Ag3MgCa2 (P6_3/mmc, No. 194) / r²SCAN / magnetic moment 0.00 μ_B/atom
PdNiSi2 (P2_1/m, No. 11) / phonons alone in r2SCAN, at 300 K / electron λ_mfp (300 K, r2SCAN) 9.0 nm
Rh3SbTe (Cmcm, No. 63) / r2SCAN+rVV10 / formation enthalpy -0.38 eV atom⁻¹
Er3Dy2S7 (C2/m, No. 12) / r²SCAN (remark: 4f moments left out) / magnetic moment 0.00 μ_B/atom
pyrochlore Sn2La2O7 / the study of doping limits (r2SCAN, against HSE06's band edges) / upper limit of the Fermi level under n-type doping, measured down from the CBM 0.11 eV / p-type doping limit above the VBM 0.99 eV / doping limit (lesser of n-type and p-type) 0.11 eV
GaY3N2 (P6_3/mmc, No. 194) / r2SCAN+rVV10 / bulk elastic modulus 116 GPa
La2O4 (C2/m, No. 12), Zn in an interstitial position / r2SCAN, against HSE06's band edges / donor ionization energy 3.90 eV / acceptor transition level relative to the valence band maximum 1.82 eV / distance of the deepest charge transition level from the closer band edge 1.82 eV
HgHf4N3 (P63/mmc), (10-12) surface / r²SCAN / work function 3.23 eV
CdTl2GeSe4 (I-42m, No. 121) / r2SCAN+rVV10 / formation enthalpy -0.53 eV atom⁻¹
bcc Nb, nonmagnetic calculation / r2SCAN+D4 / cell volume per atom 17.9 Å³ per atom; vs experiment: Nb (Im-3m): volume 18.56 Å³/atom (diffraction)
Zr3HfS6 (10-1) surface (C2/m, No. 12) / r2SCAN+rVV10 / work function 4.06 eV
AgPd2Pr2 (100) surface (P4/mbm, No. 127) / r²SCAN / surface energy 1.06 J m-2
ReZrSi (11-21) surface (P-62m, No. 189) / RPBE / hydrogen adsorption energy calculated with the RPBE functional -1.14 eV / nitrogen adsorption energy calculated with the RPBE functional -1.75 eV / ΔE_H* − ΔE_N* (RPBE) 0.613 eV
phenacite-type Ge3N4 / HSE / computed smallest direct gap 3.70 eV / computed E_gap with SO coupling 3.70 eV
AlCoMn2 (F-43m, No. 216) / r²SCAN / ρ_calc 6.54 g/cm3 / E_compound − E_competing phases 29 meV atom⁻¹ / cohesive energy Ec 3.98 eV atom⁻¹ / Fermi-level density of states 0.23 per eV per atom
MnTa (211) surface (Pm-3m, No. 221), nonmagnetic calculation / GGA-PBEsol / surface energy 3.52 J m-2
Sm2C2Te (101) surface (C2/c, No. 15) / r²SCAN / work function 3.09 eV
quaternary Heusler AlCoFeTi / r2SCAN+rVV10 / formation enthalpy -0.47 eV atom⁻¹
enargite-type Cu3PSe4 / HSE / computed band gap Eg 1.29 eV; vs experiment: band gap 1.4 eV (powder, 295 K, diffuse reflectance)
ScZnKTe3 (010) surface (Cmcm, No. 63) / the study of adsorption in HSE06+D4 (starting from r2SCAN+rVV10's structures) / ΔE_ads(CO) at the HSE06-D4 level -0.26 eV
Ni5ZnGa2 (Cmmm) / r²SCAN / ρ_calc 9.09 g/cm3 / E_compound − E_competing phases -7 meV atom⁻¹ / cohesive energy Ec 4.12 eV atom⁻¹ / Fermi-level density of states 0.27 per eV per atom
IrVO5 (Pnma) / r2SCAN+U / ρ_calc 5.01 g/cm3 / E_compound − E_competing phases 73 meV atom⁻¹
MoYO3 (Pnma, No. 62), start: r²SCAN / spin-polarised G₀W₀@r2SCAN (with r2SCAN+U's spin-orbit coupling added) / Eg (r²SCAN+G₀W₀+SOC) 2.34 eV / splitting between majority- and minority-spin CBMs in r²SCAN-based G0W0 with spin-orbit interaction 0.00 eV / spin-orbit-corrected offset of the lowest empty d level above EC in single-shot GW starting from r2SCAN 0.00 eV
Ni5CaB2 (103) surface (Immm, No. 71), nonmagnetic calculation / r²SCAN / work function 4.21 eV
BiSrSbO6 (P312, No. 149) / an optimally tuned hybrid (PBE-based) / SR exact-exchange weight from optimal tuning 22.9 % / ⟨r²⟩ − ⟨r⟩² of the Wannier function used for tuning 0.94 Å²
AlY4Se3 (100) surface (I4/mmm, No. 139) / r²SCAN (remark: on (100), next to Al and Y) / r2SCAN N2* dissociation barrier 0.79 eV
WZnSr2O6 (P2_1/c, No. 14) / r²SCAN / cell volume per atom 12.5 Å³ per atom; vs experiment: volume 12.52 Å³/atom (diffraction)
MgGeP2 (I-42d) / r²SCAN / G 35 GPa / Young's modulus 91 GPa
wurtzite ZnS (P6_3mc, No. 186) / DD-r2SCANH with spin-orbit coupling / difference between the lowest direct and fundamental band gaps (E_dir − Eg) in DD-r2SCANH 0.00 eV
Ba2Sn3S8 (Pc), (012) surface / r²SCAN (remark: perhaps lowered by a distortion) / surface energy 0.35 J m-2
In2Au2Ba (Pnma, No. 62), neutral Au monovacancy, Au-rich / r²SCAN / formation energy E_f 1.03 eV
FeCo2Si (Fm-3m, No. 225) / r²SCAN / formation enthalpy -0.42 eV atom⁻¹; vs experiment: formation enthalpy -154 kJ/mol (powder, 298 K, high-temperature direct synthesis calorimetry)